PBE run on V3Pd6Ni6Al (P-6m2) finished: cell volume per atom = 13 Å^3/atom
LDA run on GaGeSbSe4 (I-4m2) finished: cell volume per atom = 23 Å^3/atom
PBE run on Ag11CuSn4 (Pmm2), +2.4% biaxial strain in the (001) plane finished: cell volume per atom = 19 Å^3/atom
TPSS run on In (Fm-3m, cubic) finished: cell volume per atom = 26 Å^3/atom [experiment: In (I4/mmm): volume = 26.02 Å³/atom (diffraction)]
PET-OMAD-S (machine-learned potential) run on SnSSe (C2, monoclinic) finished: cell volume per atom = 24 Å^3/atom
PET-OMAD-S (machine-learned potential) run on Sn2Cu3Ag3 (Pm, monoclinic), +2% uniaxial strain parallel to [100] finished: cell volume per atom = 16 Å^3/atom
r²SCAN+D3(BJ) run on GaIn3Se3S (P3m1, trigonal), (0001) in-plane biaxial strain of -1% finished: cell volume per atom = 27 Å^3/atom
EAM (force field) run on W2CoTa (F-43m, cubic), (001) in-plane biaxial strain of +2% (remark: not the ground state) finished: cell volume per atom = 16 Å^3/atom
Tersoff (force field) run on SiGe (Pmma, orthorhombic) finished: cell volume per atom = 21 Å^3/atom
PET-OMat-S (machine-learned potential) run on Mg3PbS2Se2 (Cmmm, orthorhombic) finished: cell volume per atom = 22 Å^3/atom
PBEsol run on VTiO4 (I-4m2, tetragonal) finished: cell volume per atom = 11 Å^3/atom
SevenNet-l3i5 (machine-learned potential) run on Y2FeAlO6 (Fm-3m), at 10 GPa finished: cell volume per atom = 10 Å^3/atom
PET-MAD-S 1.6 (machine-learned potential) run on SnSi3 (P3m1, trigonal) finished: cell volume per atom = 24 Å^3/atom
PBEsol+D3(BJ) run on InSb finished: cell volume per atom = 34 Å^3/atom [experiment: volume = 34.12 Å³/atom (diffraction)]
r2SCAN run on rock salt AlP finished: cell volume per atom = 16 Å^3/atom
PBEsol run on NbTaP8 (P4/mmm, tetragonal) finished: cell volume per atom = 16 Å^3/atom
LDA run on AlN (P-6m2, hexagonal) finished: cell volume per atom = 11 Å^3/atom [experiment: AlN (P63mc): volume = 10.43 Å³/atom (diffraction)]
PET-OMat-S (machine-learned potential) run on WNbC2 (Pmmm, orthorhombic), P = 3 GPa finished: cell volume per atom = 12 Å^3/atom
PBEsol run on Nb2MnO6 (P42/mnm, tetragonal) finished: cell volume per atom = 11 Å^3/atom [experiment: Nb2MnO6 (Pbcn): volume = 11.73 Å³/atom (diffraction)]
PBEsol run on MoTa3O6 (R3, rhombohedral) finished: cell volume per atom = 11 Å^3/atom
MACE-MPA-0 (machine-learned potential) run on LiH (Fm-3m) finished: cell volume per atom = 8 Å^3/atom [experiment: volume = 8.45 Å³/atom (diffraction)]
MACE-MPA-0 (machine-learned potential) run on NbO (Pm-3m, cubic), (001) in-plane biaxial strain of -1% finished: cell volume per atom = 13 Å^3/atom [experiment: unstrained NbO (Pm-3m): volume = 12.44 Å³/atom (diffraction)]
non-SCC DFTB (tight binding) run on BN (F-43m), -1.2% uniaxial strain along [110] finished: cell volume per atom = 6 Å^3/atom [experiment: unstrained BN (F-43m): volume = 5.91 Å³/atom (diffraction)]
RPBE run on Ge3C (P63mc, hexagonal) finished: cell volume per atom = 18 Å^3/atom